Simulation summary

orthorhombic LiFe₂F₇ (space group I2₁2₁2₁) by r2SCAN+U → total magnetic moment per atom 0.00 μ_B/atom
hexagonal Ac₆CoPd₂ (space group P6̄2m) by DFT-PBEsol → total magnetic moment per atom 0.00 μ_B/atom
MnP-type iron(II) sulfide by DFT-r2SCAN → total magnetic moment per atom 0.00 μ_B/atom
hexagonal HgIF (space group P6̄m2) by DFT-HSE06 → heat of formation -0.73 eV atom⁻¹
monoclinic FePdF₅ (space group C2/c) by DFT-r2SCAN → crystal density 4.58 g/cm^3, energy relative to competing phases 42 meV/atom, atomization energy per atom 3.94 eV atom⁻¹
rhombohedral LiFeCrNbO₆ (space group R3) by r2SCAN+U → volume per atom 10.3 A^3/atom
BaFe4O7 (space group Pm) by r2SCAN+U → heat of formation -1.86 eV atom⁻¹
cubic Tl₅Br₁₃ (space group F23) by DFT-HSE06 → calculated band gap Eg 2.09 eV
hexagonal MgMn₆Ga₄Sn₂ (space group P6/mmm) by DFT-r2SCAN → volume per atom 16.6 A^3/atom
rhombohedral Zn₂FeTaO₆ (space group R3) by DFT-r2SCAN → total magnetic moment per atom 0.00 μ_B/atom
monoclinic cesium hexachloroniobate(V) (space group C2/c) by DFT-PBE → total magnetic moment per atom 0.00 μ_B/atom
tetragonal Rb₂FeCl₆ (space group I4/mmm) by DFT-PBE → total magnetic moment per atom 0.44 μ_B/atom
trigonal KNi₂NbO₆ (space group P312) by r2SCAN+rVV10 → heat of formation -1.83 eV atom⁻¹
spinel titanium disulfide by DFT-PBE → volume per atom 19.8 A^3/atom [measured: TiS2 (C2/m): volume 39.12 Å³/atom (diffraction)]
Na2ZrF6 (space group P-31m) by DD-r2SCANH with spin-orbit coupling → DD-r²SCANH direct–fundamental gap difference Eg,dir − Eg 0.03 eV
NaCd2GaTe4 (space group I-4m2) by HSEsol → crystal density 5.28 g/cm^3, energy relative to competing phases 159 meV/atom